Simulation summary

Within DFT (PBEsol), wurtzite ZnO (uniaxial strain ε = +2% along [0001]) is found to have a lattice constant a of 3.216 Å, a lattice parameter c of 5.330 Å, a density of 5.660 g/cm^3, an average nearest-neighbour interatomic distance of 1.978 Å, a shortest Zn nearest-neighbour distance of 1.978 Å and a maximum distance from Zn to its first-shell neighbors of 1.985 Å. In the lab, unstrained ZnO (P63mc) shows a = 3.25, c = 5.21 Å. In the lab, unstrained ZnO (zincite, P63mc) shows a density of 5.61 g/cm³.
Within DFT (PBEsol), zincblende CdS [F-43m, cubic] is found to have a lattice constant a of 5.835 Å, a density of 4.831 g/cm^3, an average nearest-neighbour interatomic distance of 2.526 Å and a shortest distance between cadmium and a neighbouring atom of 2.526 Å. In experiments on CdS (F-43m), a = 5.82 Å (zincblende, synthetic) and the density is 4.82 g/cm³ (cubic).
CaAlSiH [P3m1, trigonal] was studied in DFT (PBEsol), where its lattice constant a equals 4.120 Å, its lattice parameter c equals 4.550 Å, its density equals 2.386 g/cm^3 and its average nearest-neighbour interatomic distance equals 2.088 Å. In the lab, CaAlSiH (P3m1) shows a = 4.133, c = 4.761 Å (powder).
Within DFT (PBEsol), hcp Mg [P6_3/mmc, hexagonal] (at p = 6 GPa) is found to have a lattice constant a of 3.058 Å, a lattice parameter c of 4.900 Å, a density of 2.034 g/cm^3, an average nearest-neighbour interatomic distance of 3.020 Å, a shortest Mg nearest-neighbour distance of 3.020 Å and a maximum distance from Mg to its first-shell neighbors of 3.058 Å. When Mg (hcp, P63/mmc) at ambient pressure is measured, a = 3.209, c = 5.211 Å (298 K). When Mg (hex, P63/mmc) at ambient pressure is measured, the density is 1.74 g/cm³.
Within DFT (r2SCAN), ordered Si0.5Ge0.5 [P-6m2, hexagonal] (ε_biax = +1.2% in the (0001) plane) is found to have a lattice constant a of 3.952 Å, a lattice parameter c of 6.434 Å, a density of 3.843 g/cm^3, an average nearest-neighbour interatomic distance of 2.392 Å, a shortest Ge nearest-neighbour distance of 2.417 Å and a maximum distance from Ge to its first-shell neighbors of 2.472 Å.
C54 TiSi2 (ε_biax = -2% in the (001) plane) was studied in DFT (PBEsol), where its lattice constant a equals 4.667 Å, its unit-cell parameter b equals 8.018 Å, its lattice parameter c equals 8.539 Å, its density equals 4.326 g/cm^3, its average nearest-neighbour interatomic distance equals 2.517 Å and its shortest Si nearest-neighbour distance equals 2.510 Å. When TiSi2 (Fddd) is measured, a = 4.8, b = 8.27, c = 8.55 Å (quoted from Rosenkranz and Frommeyer, on the paper's own axes). When unstrained TiSi2 (orthorhombic, Fddd) is measured, the density is 4.15 g/cm³ (theoretical density).
Within DFT (PBEsol), YNi2B2C [I4/mmm, tetragonal] (ε_biax = -2% in the (001) plane) is found to have a lattice constant a of 3.432 Å, a lattice parameter c of 10.53 Å, a density of 6.425 g/cm^3, an average nearest-neighbour interatomic distance of 1.838 Å, a shortest C nearest-neighbour distance of 1.493 Å and a maximum distance from C to its first-shell neighbors of 1.493 Å. Experimentally, unstrained YNi2B2C (body-centered tetragonal, I4/mmm) has a = 3.53, c = 10.57 Å (single crystal, x-ray diffraction).
Within DFT (PBEsol), ZrTi2N3 [I4/mmm, tetragonal] is found to have a lattice constant a of 3.078 Å, a lattice parameter c of 13.01 Å, a density of 6.172 g/cm^3 and an average nearest-neighbour interatomic distance of 2.085 Å.
scheelite-type BaMoO4 (at p = 12 GPa) was studied in DFT (PBEsol), where its lattice constant a equals 5.399 Å, its density equals 5.801 g/cm^3, its average nearest-neighbour interatomic distance equals 1.898 Å, its shortest Mo nearest-neighbour distance equals 1.765 Å, its maximum distance from Mo to its first-shell neighbors equals 1.765 Å and its relative change in volume ΔV/V0 equals -13.18 %. As measured, BaMoO4 (H0_4 type, I41/a) at ambient pressure has a = 5.57, c = 12.79 Å. As measured, BaMoO4 (I41/a) at ambient pressure has a density of 4.975 g/cm³ (298 K).
gamma-MoC [P-6m2, hexagonal] was studied in DFT (PBEsol), where its lattice constant a equals 2.890 Å, its lattice parameter c equals 2.807 Å, its density equals 8.826 g/cm^3 and its average nearest-neighbour interatomic distance equals 2.181 Å. In the lab, it shows a = 2.9 Å (γ, hexagonal) and a density of 8.65 g/cm³ (γ, hexagonal).
galena (PbS) (initially in the B1 phase) was studied in DFT (PBEsol), where its lattice constant a equals 5.902 Å, its density equals 7.731 g/cm^3, its average nearest-neighbour interatomic distance equals 2.951 Å and its shortest distance between lead and a neighbouring atom equals 2.951 Å. In the lab, it shows a = 5.936 Å (cubic, 299 K) and a density of 7500 kg/m³ (cubic, 299 K).
NaCl-type YS was studied in DFT (PBEsol), where its lattice constant a equals 5.458 Å, its density equals 4.942 g/cm^3, its average nearest-neighbour interatomic distance equals 2.729 Å, its shortest S nearest-neighbour distance equals 2.729 Å and its maximum distance from S to its first-shell neighbors equals 2.729 Å. Measurements on it find a = 5.487 Å (diffraction) and a density of 4.92 g/cm³ (cubic).